Mg2BaP2 (No. 139), Te_P, sublattice concentration 1/18
functional: DFT (PBEsol)
computed widest gap in the density of states around E_F: 0.566 eV
computed occupied-unoccupied gap: 0.000 eV

CuSr2LiO4 (No. 123)
functional: PBE0-1/3
computed widest gap in the density of states around E_F: 3.284 eV
computed occupied-unoccupied gap: 3.284 eV

ordered CdSe0.75Te0.25 (No. 38), neutral V_Cd (next to 4 Se), simulation box of 32 atoms
functional: r2SCAN+D4
remark: doubtful: the moment doesn't fit the electron count, so bands are partly filled on this k-mesh
computed widest gap in the density of states around E_F: 1.087 eV
computed occupied-unoccupied gap: 0.000 eV

SnGe8Si3 (No. 8), neutral Ge_Si (next to 3 Ge and 1 Si), simulation box of 24 atoms
functional: HSE06 hybrid DFT
computed widest gap in the density of states around E_F: 0.698 eV
computed occupied-unoccupied gap: 0.698 eV

HfGe2Si3N8 (No. 12)
functional: HSE06 hybrid DFT
computed widest gap in the density of states around E_F: 2.551 eV
computed occupied-unoccupied gap: 2.551 eV

Al4Ga3N7 (No. 8)
functional: GW (G0W0@r2SCAN)
computed widest gap in the density of states around E_F: 4.512 eV
computed occupied-unoccupied gap: 4.512 eV

YSc3Al4N8 (Cm), P substituting for N (site 5 of 8), 3.12% P
functional: HSE06 hybrid DFT
remark: doubtful: the cells may differ in a second way, such as a distortion that only some of them made, so their differences needn't come from the stated change
computed widest gap in the density of states around E_F: 2.075 eV
computed occupied-unoccupied gap: 2.075 eV

ordered CdSe0.5Te0.5 (No. 6), neutral V_Te (site 1 of 3), simulation box of 24 atoms
functional: DFT-LDA
computed widest gap in the density of states around E_F: 0.695 eV
computed occupied-unoccupied gap: 0.695 eV

Al5InAs6 (No. 1)
functional: DSH
computed widest gap in the density of states around E_F: 2.207 eV
computed occupied-unoccupied gap: 2.207 eV

Cs3PS3 (R3m), neutral P-on-S antisite, 28-atom cell
functional: DD-RSH-CAM
computed widest gap in the density of states around E_F: 2.563 eV
computed occupied-unoccupied gap: 2.563 eV
total magnetization of the cell: 1 Bohr magnetons
maximum site-projected spin moment: 0.191 Bohr magnetons

CuSO4, atomically thin sheet
functional: HSE06 hybrid DFT
remark: doubtful
computed widest gap in the density of states around E_F: 3.510 eV

ordered WSe0.5Te1.5, Mo_W (next to 2 Se and 4 Te) in a sheet, sublattice concentration 1/12
functional: HSEsol
computed widest gap in the density of states around E_F: 1.586 eV
computed occupied-unoccupied gap: 1.586 eV

AsS2 (No. 4), Fe_S (site 4 of 8), sublattice concentration 1/16
functional: r2SCAN+rVV10
computed widest gap in the density of states around E_F: 0.650 eV
computed occupied-unoccupied gap: 0.650 eV

antiperovskite SnCa3O, Na_Ca, 4.76% Na doping
functional: HSE06 hybrid DFT
computed widest gap in the density of states around E_F: 0.354 eV
computed occupied-unoccupied gap: 0.000 eV

Na3AuO2 (P42/mnm), Mg substituting for Au, 1 in 8
functional: HSE06 hybrid DFT
computed widest gap in the density of states around E_F: 1.739 eV
computed occupied-unoccupied gap: 0.645 eV
total magnetization of the cell: 1 Bohr magnetons
maximum site-projected spin moment: 0.028 Bohr magnetons

Ge7SSe5Te (No. 8), neutral Ge_Se (site 3 of 5), simulation box of 42 atoms
functional: r2SCAN meta-GGA
computed widest gap in the density of states around E_F: 0.306 eV
computed occupied-unoccupied gap: 0.000 eV

ordered CuGa0.75Al0.25O2 (No. 10), neutral Al_Ga (site 2 of 3), simulation box of 32 atoms
functional: DD-r2SCANH
computed widest gap in the density of states around E_F: 3.264 eV
computed occupied-unoccupied gap: 3.264 eV

Al2O3 (Pbcn), V substituting for Al, 6.25% V
functional: r2SCAN meta-GGA
remark: doubtful
computed widest gap in the density of states around E_F: 2.275 eV
expt.: undoped Al2O3 (α (sapphire), R-3c): band gap = 8.8 eV

TaLi7O6 (No. 146), Ge_Li (site 1 of 3), sublattice concentration 1/14
functional: MGGAC
computed widest gap in the density of states around E_F: 2.932 eV
computed occupied-unoccupied gap: 0.000 eV

AlZn2AgTe4 (No. 121)
functional: HSE06 hybrid DFT
computed widest gap in the density of states around E_F: 2.001 eV
computed occupied-unoccupied gap: 2.001 eV

ordered Cd0.5Zn0.5S0.25Te0.75 (No. 6), neutral Te_Cd (next to 1 S and 3 Te), simulation box of 32 atoms
functional: HSE06 hybrid DFT
computed widest gap in the density of states around E_F: 0.713 eV
computed occupied-unoccupied gap: 0.086 eV

In6GaAlN8 (Pm)
functional: HSE06 hybrid DFT
computed widest gap in the density of states around E_F: 1.147 eV
computed occupied-unoccupied gap: 1.147 eV

ordered Sn0.25Si0.75 (No. 8)
functional: HISS
computed widest gap in the density of states around E_F: 0.947 eV
computed occupied-unoccupied gap: 0.947 eV

alpha-InCuSe2
functional: HSEsol
computed widest gap in the density of states around E_F: 0.801 eV
computed occupied-unoccupied gap: 0.801 eV
expt.: band gap = 1.02 eV (chalcopyrite, approximate)

CuBaPS4 (No. 82), Co_Cu, sublattice concentration 1/4
functional: HSE06 hybrid DFT
remark: doubtful
computed widest gap in the density of states around E_F: 1.958 eV

InAlO3 (R3), neutral H interstitial, 40-atom cell
functional: DFT-LDA
computed widest gap in the density of states around E_F: 2.371 eV
computed occupied-unoccupied gap: 0.000 eV

Al3B5N5P3 (P1), neutral P vacancy (next to 4 B), 32-atom cell
functional: DFT-LDA
computed widest gap in the density of states around E_F: 1.073 eV
computed occupied-unoccupied gap: 0.132 eV

Ga15SeN16 (No. 160)
functional: r2SCAN meta-GGA
computed widest gap in the density of states around E_F: 0.847 eV
computed occupied-unoccupied gap: 0.847 eV

scheelite-type VYO4 (No. 88), Ir_V, 12.5% Ir doping
functional: r2SCAN0
computed widest gap in the density of states around E_F: 3.724 eV
computed occupied-unoccupied gap: 3.724 eV
expt.: VYO4 (I41/amd): optical gap = 3.78 eV (at an unstated temperature, by optical absorption, on a single crystal)

ordered In0.375Ga0.375Al0.25Sb (No. 8), neutral F_i, simulation box of 48 atoms
functional: HSE06 hybrid DFT
computed widest gap in the density of states around E_F: 0.420 eV
computed occupied-unoccupied gap: 0.000 eV

fergusonite NbLuO4 (No. 15), P_O (4-fold site), 6.25% P doping
functional: r2SCAN meta-GGA
remark: doubtful
computed widest gap in the density of states around E_F: 1.038 eV

SbAsO3, sheet
functional: DFT (PBEsol)
computed widest gap in the density of states around E_F: 3.932 eV
computed occupied-unoccupied gap: 3.932 eV